DFT results

Task: estimate the DFT-HSE06 result for K$_2$AuI$_3$Br$_2$ in P-1.
Answer: theoretical energy gap 0.70 eV

Task: estimate the PET-MAD-S 1.6 (machine-learned potential) result for AsBi$_3$Se$_2$Te$_4$ in Imm2.
Answer: heat of formation -0.03 eV per atom

Q: What does DFT-r2SCAN give for GdNbO4 in C2/c (+2% uniaxial strain along [010], other dimensions held) (remark: doubtful)?
A: The conduction-band effective mass is 1.22 mₑ.

Q: What does PET-MAD-S 1.6 (machine-learned potential) give for zinc titanium nitride in I4$_1$/amd?
A: The wavenumber of the lowest-lying optical phonon at the Brillouin zone centre (negative if imaginary) is -123.3 cm-1.

Q: What does DFT-HSE06 give for tantalum diarsenide in C2/m (under +2.25% shear between [010] and [001])?
A: The theoretical energy gap is 0.00 eV.

Q: What does rSCAN give for orthorhombic BeSiN2 in Pna21 (+0.75% biaxial strain in the (001) plane)?
A: The reciprocal of the direction-averaged inverse hole effective mass is 0.736 mₑ.

Task: estimate the HSEsol result for Ce$_2$Ru$_2$Al$_2$C in C2/m (uniaxial [100] strain of -1%).
Answer: net magnetization 0.29 μB per atom

Q: What does DFT-r2SCAN give for In$_3$GaPAs$_3$ in P3m1 (+1.5% biaxial strain parallel to (0001), zero out-of-plane strain)?
A: The average distance from each atom to its closest neighbor is 2.566 Å, the minimum distance from P to its nearest neighbors is 2.574 Å and the longest P bond length in the first coordination shell is 2.594 Å.

Task: estimate the optPBE-vdW result for CaCoNiSi2 in I-4m2 (on the lattice of CaCoNiGe2).
Answer: net magnetization 0.15 μB per atom

Q: What does optB88-vdW give for In4STe5 in C2/m (remark: doubtful: it includes the strain energy of another functional's geometry)?
A: The heat of formation is -0.25 eV per atom.

Q: What does PBEsol+SOC give for Ti$_4$CoCu$_8$Al$_3$ in P4/mmm?
A: The near-Fermi-level density of states (DOS, window half-width ≈ 0.4 eV) is 0.788 states/eV per atom, the largest on-site spin moment is 1.310 μ_B and the maximum on-site orbital magnetic moment (absolute value) is 0.106 μ_B.

Task: estimate the PET-OMAD-S (machine-learned potential) result for In$_3$BN$_2$P$_2$ in P3m1 (ε$_{biax}$ = -3.6% in the (0001) plane).
Answer: atomic volume 16.0 Å^3/atom

Task: estimate the HSE06+D3 result for C7BrF4N in Pna21 (at 3 GPa).
Answer: lattice constant a 13.44 Å, unit cell dimension b 8.011 Å, c 5.941 Å, ρ$_{calc}$ 2.639 g cm⁻³, average distance from each atom to its closest neighbor 1.349 Å and minimum distance from Br to its nearest neighbors 1.845 Å
Experiment gives C7BrF4N (Pna21) a = 14.674, b = 8.28, c = 6.137 Å (180 K, diffraction, on the paper's own axes).

Task: estimate the DFT-PBEsol result for ScPt$_5$In$_2$ in I4/mmm.
Answer: atomic volume 16.4 Å^3/atom

Q: What does GAM give for Pb$_3$S$_2$Se in C2/c?
A: The heat of formation is -0.44 eV per atom.

Task: estimate the HSE06+D3 result for CO2 in R-3c (at 1 GPa).
Answer: theoretical smallest direct gap 8.575 eV and reciprocal of the direction-averaged inverse hole effective mass 4.283 mₑ

Q: What does DFT-PBEsol give for Sc$_4$Au$_3$Zn in P4/mmm?
A: The elastic constant C$_{33}$ is 141.2 GPa, the elastic constant C$_{44}$ is 59.73 GPa, the Poisson's ratio (Voigt–Reuss–Hill average) is 0.325, the longitudinal acoustic velocity (polycrystalline average) is 4.196 km/s, the speed of sound (shear waves, polycrystal) is 2.139 km/s and the Debye temperature (elastic) is 269.1 K.

Task: estimate the DFT-PBEsol result for In$_3$AlGa$_2$As$_3$Sb$_3$ in P31m.
Answer: Voigt–Reuss–Hill shear modulus 27.31 GPa, Young's modulus E in the Hill approximation 70.06 GPa, elastic constant C$_{11}$ 93.97 GPa, elastic constant C$_{12}$ 38.41 GPa, elastic constant C$_{13}$ 26.63 GPa and elastic constant C$_{33}$ 112.0 GPa

Task: estimate the DFT-PBEsol result for WMoAuAl$_5$ in Pmm2.
Answer: wavenumber of the lowest-lying optical phonon at the Brillouin zone centre (negative if imaginary) 80.03 cm-1

Task: estimate the DFT-r2SCAN result for RuIr$_3$ in Pm-3m (at the lattice parameters of FeIr$_3$).
Answer: average distance from each atom to its closest neighbor 2.699 Å and average nearest-neighbor distance at the 12-coordinate Ru site 2.699 Å

Q: What does MACE-MPA-0 (machine-learned potential) give for VRh6In in P4/mmm?
A: The heat of formation is -0.31 eV per atom.

Task: estimate the DFT-PBEsol result for CaAgTeF in P4/nmm (uniaxial [001] strain of -1%).
Answer: atomic volume 20.0 Å^3/atom

Q: What does MACE-MPA-0 (machine-learned potential) give for RuCu$_2$ in Cmcm?
A: The compression modulus is 181 GPa.

Q: What does DFT-PBEsol give for IrAgS$_4$ in P2/m?
A: The atomic volume is 18.1 Å^3/atom.